First-principles data

crystal; symmetry; system; theory; remark; result; experiment
trigonal ordered W0.5Mo0.5S0.25Te1.75; No. 156; neutral Vac_Te (site 3 of 7), 36-atom cell; DFT (PBEsol); -; calculated energy separation between the highest filled and lowest empty states 0.000 eV; -
tetragonal KCdAs (100) surface; No. 129; 9.0 Å film; DFT (PBEsol); -; VBM depth below vacuum 3.21 eV; -
tetragonal MoPt4 (110) surface; No. 139; 5.8 Å film; v2-sregTM; -; N(E) within ~0.2 eV of E_F 1.342 states/eV per atom; -
tetragonal Zr4FeGa (110) surface; No. 124; 13.7 Å film; r²SCAN+rVV10; -; vacuum work function 3.23 eV; -
ceria (CeO2); No. 225; -; hybrid DFT (HSE06); -; atomic volume 13.1 Å³ per atom; volume = 13.20 Å³/atom (diffraction)
orthorhombic ordered CaNbSn0.25Ge0.75; No. 38; -; vdW-DF2; doubtful: it includes the strain energy of another functional's geometry; formation energy referenced to the I4/mmm phases of CaNbGe and CaNbSn 10.07 meV atom⁻¹; -
orthorhombic MgZr3Pt2PdAl2; No. 38; -; DFT (LDA); -; N(E) within ~0.2 eV of E_F 0.571 states/eV per atom; -
cubic Ba2AuCu (110) surface; No. 225; 8.2 Å film; DFT (r2SCAN); -; vacuum work function 2.35 eV; -
rhombohedral Ba2Mg3Ag; No. 166; neutral Vac_Ag, 24-atom cell, from the pure elements; PET-OMAD-S (machine-learned potential); -; E_f 0.75 eV; -
tetragonal Zr4NiCu; No. 124; neutral Cu_Zr, 24-atom cell; DFT (r2SCAN); -; "average displacement of first-nearest-neighbor atoms away from the defect site -0.032 Å; max. displacement of host atoms 0.228 Å"; -
tetragonal La3Fe2B2N3 (100) surface; No. 139; 7.3 Å film; DFT (r2SCAN); -; vacuum work function 2.61 eV; -
TaAu2Cu; P4/mmm; -; PET-OMat-S (machine-learned potential); without LO-TO splitting; highest-frequency Γ mode without LO–TO splitting 174 cm^-1; -
hexagonal WNi2 (10-10) surface; No. 191; 10.5 Å film; HISS; -; calculated VBM–CBM gap 0.00 eV; -
rhombohedral Ta6Zn7 (10-11) surface; No. 166; 12.8 Å film; r²SCAN+SOC; -; N(E) within ~0.2 eV of E_F 0.666 states/eV per atom; -
orthorhombic Cs2PdH2 (001) surface; No. 58; 16.3 Å film; hybrid DFT (HSE06); -; γ_surf 0.17 J/m²; -
Cu2AsO4; I41/amd; neutral Cu-on-As antisite, 28-atom cell; DFT (r2SCAN); -; "N(E) within ~0.4 eV of E_F 0.193 states/eV per atom; spin polarization ratio near the Fermi energy -90.64 %; net spin magnetisation per cell 8 Bohr magnetons; maximum atom-resolved spin moment 0.638 Bohr magnetons"; -